As measured, unstrained ZrNi (Cmcm) has a volume of 16.65 Å³/atom (diffraction). At the EAM (force field) level, B33 ZrNi [Cmcm] (-2.4% biaxial strain in the (001) plane) (remark: doubtful: it relaxed to a cell whose proportions differ from the given one's by over 8%) shows an atomic volume of 15.5 Å³ per atom.
At the PET-MAD-S 1.6 (machine-learned potential) level, orthorhombic Nb2V2CN3 [Cmmm, orthorhombic] shows an atomic volume of 10.0 Å³ per atom.
At the LDA level, trigonal Sn4C3Ge [P3m1, trigonal] shows an atomic volume of 18.4 Å³ per atom.
At the PBEsol level, Rb3Ca2Cl7 [I4/mmm] (-2% biaxial strain in the (110) plane) shows an atomic volume of 30.8 Å³ per atom.
At the r²SCAN level, Sn2WSiO8 [R3m] (at 1 GPa) shows an atomic volume of 26.1 Å³ per atom.
According to PET-OMat-S (machine-learned potential), rhombohedral Th2Sn3Bi3 [R-3m, rhombohedral] (under uniaxial strain of -3% in the [0001] direction) has an atomic volume of 28.8 Å³ per atom.
At the PBE level, B2 TiZn [Pm-3m] shows an atomic volume of 15.6 Å³ per atom.
At the r2SCAN+rVV10 level, trigonal VWS2Se2 [P3m1, trigonal] shows an atomic volume of 19.2 Å³ per atom.
Measurements on K2TaCl6 (Fm-3m) find a volume of 27.72 Å³/atom (293 K, diffraction). According to PBEsol, cubic potassium hexachlorotantalate(IV) (K2TaCl6) [Fm-3m, cubic] has an atomic volume of 25.7 Å³ per atom.
Experiment gives Ni (Fm-3m) a volume of 10.94 Å³/atom (293 K, diffraction). According to PBEsol, nickel (Ni) has an atomic volume of 10.4 Å³ per atom.
Experiment gives TaPO5 (P21/c) a volume of 14.08 Å³/atom (diffraction). At the r²SCAN level, monoclinic TaPO5 [C2/c, monoclinic] shows an atomic volume of 12.7 Å³ per atom.
At the r²SCAN level, orthorhombic titanium trialuminide (TiAl3) [Pmm2, orthorhombic] shows an atomic volume of 15.9 Å³ per atom.
At the PBEsol level, trigonal Al2GaN2As [P3m1, trigonal] shows an atomic volume of 13.7 Å³ per atom.
According to PBEsol, hexagonal Mo2NbN3 [P-6, hexagonal] has an atomic volume of 10.8 Å³ per atom.
According to PET-OMAD-S (machine-learned potential), rhombohedral ordered Ga0.5Al0.5Sb [R3m, rhombohedral] has an atomic volume of 28.8 Å³ per atom.
According to PET-MAD-S 1.6 (machine-learned potential), hexagonal ordered Ta0.5Nb0.5C [P-6, hexagonal] ((0001) biaxial strain, ε = -1.6%) has an atomic volume of 12.0 Å³ per atom.